[HSEsol+SOC] monoclinic Cu2ZnSnSe3Te (Cm), under biaxial strain of +2.4% in the (001) plane (remark: doubtful): theoretical electronic band gap = 0.23 eV
[optB88-vdW] Pb4SeS2Te (Pmmm): lowest Γ-point phonon frequency excluding acoustic modes (imaginary reported as negative) = -63.71 cm-1
[PET-OMat-S (machine-learned potential)] Ga5AlPAs5 (P3m1): bulk modulus B_0 = 63 GPa
[GGA-PBEsol] cubic NbWCr2 (Fm-3m), cell parameters taken from VWCr2 (remark: without LO-TO splitting): maximum zone-center phonon frequency (no LO-TO splitting) = 325 cm-1
[SevenNet-l3i5 (machine-learned potential)] orthorhombic Mo3B4 (Immm) (remark: without LO-TO splitting): maximum zone-center phonon frequency (no LO-TO splitting) = 685 cm-1
[HSE] tetragonal TiS2 (P42/mnm), at 2 GPa (remark: without LO-TO splitting): maximum zone-center phonon frequency (no LO-TO splitting) = 425 cm-1
[GGA-PBEsol] HfAuZn2 (Immm): a-axis lattice constant = 4.487 angstrom, length of lattice vector b = 4.486 angstrom, c-axis lattice parameter = 6.333 angstrom, D_calc = 13.19 g cm⁻³, average distance from each atom to its closest neighbor = 2.745 angstrom, average nearest-neighbor distance around Au (CN = 8) = 2.746 angstrom
[LAK] tetragonal BaTeSe2 (P4mm), under biaxial strain of +2% in the (001) plane: theoretical electronic band gap = 0.00 eV
[r²SCAN] orthorhombic Ta3MoSnP3 (Amm2): electrical resistivity at 300 K = 116.8 μΩ-cm
[r²SCAN] orthorhombic ordered Ga0.5Al0.5P0.25As0.75 (Fmm2), under biaxial strain of +1.5% in the (001) plane: lowest Γ-point phonon frequency excluding acoustic modes (imaginary reported as negative) = 99.00 cm-1, direction-averaged optical dielectric constant = 9.499, long-wavelength index of refraction (isotropic average) = 3.082
[r²SCAN] trigonal ordered Ba0.5Sr0.5Al2O4 (P-31m): hole effective mass m_h* harmonically averaged over directions = 2.357 m_e
[WC] tetragonal ordered Hf1.5Zr0.5CN (P4mm): electronic DOS in a window of about ±0.2 eV centered on the Fermi energy = 0.202 states/eV per atom
[HSE] orthorhombic TaNb2Al9 (Fmmm): electronic DOS in a window of about ±0.4 eV centered on the Fermi energy = 0.118 states/eV per atom
[GGA-PBEsol] orthorhombic ordered Mg0.2Hg0.8S0.2Te0.8 (Imm2), -3% uniaxial deformation along [001]: average volume per atom = 31.8 A^3/atom
[r2SCAN+D3(BJ)-ATM] rhombohedral Sc2O3 (R-3c): average volume per atom = 11.6 A^3/atom [experimental value: Sc2O3 (Ia-3): volume = 11.96 Å³/atom (diffraction)]
[r²SCAN] tetragonal Pd4Te (P-421c): electronic DOS in a window of about ±0.4 eV centered on the Fermi energy = 0.444 states/eV per atom, highest zone-center phonon frequency of the computed cell = 213.7 cm-1